Calculated properties

Calculations on the (100) surface of bridgmanite (MgSiO3) (space group Pnma) (7.4 Å film) with PBE yield an E_vac − E_VBM of 6.55 eV.
Calculations on rhombohedral RbO3Cl (11-20) (space group R3m, no. 160) (9.1 Å thick layer) with PBE yield an E_vac − E_VBM of 6.27 eV.
With HSE06, we obtain for the (010) surface of Cu2SnS3 (space group Cc) (17.1 Å film) an E_vac − E_VBM of 5.63 eV. Experimentally, Cu2SnS3 (Cc) has an ionisation energy of 5.18 eV (powder, photoemission yield spectroscopy).
With vdW-DF-cx, we obtain for a 2D sheet of rhombohedral bismuth(III) telluride (Bi2Te3) (space group R-3m, no. 166) (3L) an E_vac − E_VBM of 4.91 eV. Experimentally, Bi2Te3 (R-3m) has an ionisation energy of 5.3 eV (photoemission threshold).